According to DFT-PBEsol, CoTaZr (Fmmm) has a formation energy per atom of -0.2 eV/atom.
According to vdW-DF2, PbS2 (I4/mcm) has a calculated electronic band gap of 0.2 eV.
According to TPSS, Nb3Si (Pmmn) has a reflectance at 589 nm of 60.46 %, a n at 589 nm of 3.558, a k at 589 nm of 3.901, a n at 193 nm of 1.493 and a k at 193 nm of 2.624.
According to DFT-PBEsol, Ni2Pd2Si (Cmm2) (superlattice with a 2 + 2 repeat) has an average DOS within approximately ±0.4 eV of the Fermi level of 0.801 states/eV per atom.
At the DFT (r2SCAN) level, CaCl3Na (R3c) shows a volume per atom of 26 Å³ per atom.
At the PET-OMAD-S (machine-learned potential) level, Hf2In3Os (P63/mmc) shows an elastic tensor component C44 of 81.89 GPa, a highest Γ-point phonon frequency of the simulation cell of 292.6 cm^-1, a ν_VRH of 0.312, a longitudinal acoustic velocity (polycrystalline average) of 4.148 km/s, a transverse acoustic velocity v_T in polycrystalline form of 2.168 km/s and a Debye temperature from elastic constants of 267.9 K.
According to hybrid DFT (HSE06), LiSmTe2 (R-3m) has a maximum local spin moment of 5.020 μ_B.
According to hybrid DFT (HSE06), Rb2HfF4Br2 (C2/m) has a formation energy per atom of -3.0 eV/atom.
At the MACE-MPA-0 (machine-learned potential) level, GeOPt (Pca21) shows a volume per atom of 15 Å³ per atom.
According to MS2, InGa2P2Sb (Imm2) has a calculated electronic band gap of 0.3 eV.
At the DFT (r2SCAN) level, CaLaSe2 (P4/mmm) shows an average DOS within approximately ±0.4 eV of the Fermi level of 0.359 states/eV per atom.
According to DFT (r2SCAN), AgInSSe (R-3m) (superlattice with a 2 + 2 repeat) has a formation energy per atom of -0.5 eV/atom.
According to hybrid DFT (HSE06), AlB2-type LuB2 (P6/mmm) has a formation energy per atom of -0.7 eV/atom.
At the DFT (r2SCAN) level, CaP2Pd4Si2Y (Pmn21) (superlattice with a 2 + 2 repeat) shows a density ρ of 6.640 g/cm³, a nearest-neighbor distance averaged over all atoms of 2.485 Å, an a-axis lattice constant of 4.112 Å, a b-axis lattice constant of 8.235 Å, a unit-cell parameter c of 9.938 Å and a mean nearest-neighbour (NN) distance of calcium for a coordination number of 16 of 3.178 Å.
At the DFT-PBEsol level, IrMoPt5W (Cm) (superlattice with a 2 + 2 repeat) shows a volume per atom of 15 Å³ per atom.
At the DFT (LDA) level, GePtSn2Sr (I4mm) shows an average DOS within approximately ±0.4 eV of the Fermi level of 0.306 states/eV per atom.
According to PBEsol+DMFT, CsRhS2 (R-3m) has a largest persistent d-electron local moment in the paramagnet of 0.018 μ_B and a largest instantaneous d-electron local moment of 1.171 μ_B.
According to DFT-PBEsol, GaMo3RhV3 (R3) (superlattice with a 1 + 1 repeat) has a volume per atom of 14 Å³ per atom.
According to hybrid DFT (HSE06), Nb2S3 (P21/m) (remark: doubtful: the cell's symmetry or starting geometry may have kept it from a lower structure) has an average DOS within approximately ±0.4 eV of the Fermi level of 0.333 states/eV per atom.
At the MVS level, C3NbTaTi2 (Cm) (superlattice with a 1 + 1 repeat) shows an average DOS within approximately ±0.4 eV of the Fermi level of 0.363 states/eV per atom.
At the PET-MAD-S 1.6 (machine-learned potential) level, HfSb2 (P4/nmm) shows a volume per atom of 24 Å³ per atom. In experiments on HfSb2 (Pnnm), the volume is 24.00 Å³/atom (diffraction).
At the DFT-PBEsol level, Ir2PdPt2V (Cm) (superlattice with a 2 + 2 repeat) shows a formation energy per atom of -0.2 eV/atom.
According to WC, Pt2W (Immm) (remark: doubtful: it includes the strain energy of another functional's geometry) has a formation energy per atom of -0.4 eV/atom.
According to hybrid DFT (HSE06), CrTi2HfN4 (Cm) (remark: doubtful) has a net magnetic moment μ of 0.1 μ_B/atom.